S1 V1 in Cmcm, orthorhombic
functional: PBEsol+DMFT
calculated VBM–CBM gap: 0.0 eV

MnFe2Si in Fm-3m, +1% biaxial strain in the (001) plane
functional: HSE06
calculated VBM–CBM gap: 0.0 eV

Fr2NaLiSe2 in P-4m2, -1.5% uniaxial strain along [100]
functional: HSE06
calculated VBM–CBM gap: 2.7 eV

MgGa2HfO6 in R3, +3% uniaxial strain along [0001], other dimensions held
functional: PBEsol
calculated VBM–CBM gap: 3.3 eV

Se in C2/m, at 8 GPa
functional: HSE06+D3(BJ)
calculated VBM–CBM gap: 0.0 eV
expt.: Se (P3121) at ambient pressure: band gap = 1.8 eV (0 K)

CuSbTe2 in Cmmm
functional: LDA
calculated VBM–CBM gap: 0.0 eV

As1 Cd6 Cs3 P5 Rb3 in P31m, trigonal, -2.25% strain applied along the [1-100] axis
functional: revPBE0
calculated VBM–CBM gap: 1.5 eV

C3BrN in P21/m
functional: r²SCAN
calculated VBM–CBM gap: 4.0 eV

Co6 Ni1 Pt1 in P-6m2, hexagonal
functional: LDA
calculated VBM–CBM gap: 0.0 eV

CH6F6N3As in R-3m, rhombohedral, at the lattice parameters of CH6F6N3P
functional: HSE06+D3
calculated VBM–CBM gap: 5.2 eV

Y2Al3Si2 in C2/m, -3.6% biaxial strain in the (100) plane, other dimensions held
functional: HSE06
calculated VBM–CBM gap: 0.0 eV

AlB2-type TaB2, +3.6% [0001]/[11-20] shear strain
functional: HSE06
calculated VBM–CBM gap: 0.0 eV
expt.: unstrained TaB2 (P6/mmm): band gap = 0 eV (metallic, no gap)

Ca4 F4 S1 Te1 in Cmmm, orthorhombic, -1.2% strain applied along the [010] axis
functional: B3PW91
calculated VBM–CBM gap: 3.7 eV

C4 Si4 Sn1 V1 in Cm, monoclinic
functional: rMS-RPBEl
calculated VBM–CBM gap: 0.0 eV

B2 F3 I3 in P-6, hexagonal, P = 1 GPa
functional: DD-r²SCANH
calculated VBM–CBM gap: 4.8 eV

Al1 Ga2 N3 in P3m1, trigonal, +1% isotropic strain within the (0001) plane
functional: evGW0@r²SCAN
calculated VBM–CBM gap: 4.1 eV
expt.: Al1 Ga2 N3 (alloy, P63mc): band gap = 4.09 eV (film, photoluminescence peak)

C3 Ge5 Nb1 Si7 in R3m, rhombohedral
functional: r²SCAN+SOC
calculated VBM–CBM gap: 0.0 eV

Hg2PoTe in P4/mmm, +2% uniaxial strain along [110]
functional: r²SCAN
calculated VBM–CBM gap: 0.0 eV

Hg2 In1 Li1 S2 Se2 in P-4, tetragonal, +2% isotropic strain within the (001) plane
functional: rSCAN
calculated VBM–CBM gap: 0.9 eV

NaNCO in R3m, +1.2% biaxial strain in the (0001) plane
functional: TASK
calculated VBM–CBM gap: 7.4 eV

CdGa2 in I4/mmm
functional: SCAN
calculated VBM–CBM gap: 0.0 eV

Ti2S3Te in P3m1
functional: HSE06+D3(BJ)
calculated VBM–CBM gap: 0.0 eV

Mo2 S8 Ta1 Ti1 in P-6m2, hexagonal, +0.8% strain applied along the [1-100] axis
functional: TASK
calculated VBM–CBM gap: 0.0 eV

Al1 C2 In1 V4 in P-6m2, hexagonal
functional: PBEsol
calculated VBM–CBM gap: 0.0 eV

Ruddlesden–Popper Li2SrNb2O7 in I4/mmm, tetragonal, -1% isotropic strain within the (001) plane
functional: GW (G₀W₀@PBE)
calculated VBM–CBM gap: 3.0 eV

Mo3 S2 Se6 W1 in P3m1, trigonal
functional: LDA
calculated VBM–CBM gap: 0.7 eV

S1 Se1 Te2 Zn4 in I-4, tetragonal
functional: HSE06
calculated VBM–CBM gap: 2.3 eV

Hg1 In4 Te3 in Cmmm, orthorhombic
functional: LDA
calculated VBM–CBM gap: 0.0 eV

Cr2Ru3Rh3Cd4 in Pmmm
functional: r²SCAN
remark: doubtful
calculated VBM–CBM gap: 0.0 eV

Al3 As4 In2 Sb1 in Imm2, orthorhombic
functional: r²SCAN
calculated VBM–CBM gap: 1.1 eV

C2 N2 Nb1 Ti3 in R3m, rhombohedral
functional: BEEF-vdW
calculated VBM–CBM gap: 0.0 eV

Ba2 Nb1 O6 Tl1 in R-3, rhombohedral, +1.6% strain applied along the [0001] axis
functional: LDA
calculated VBM–CBM gap: 2.2 eV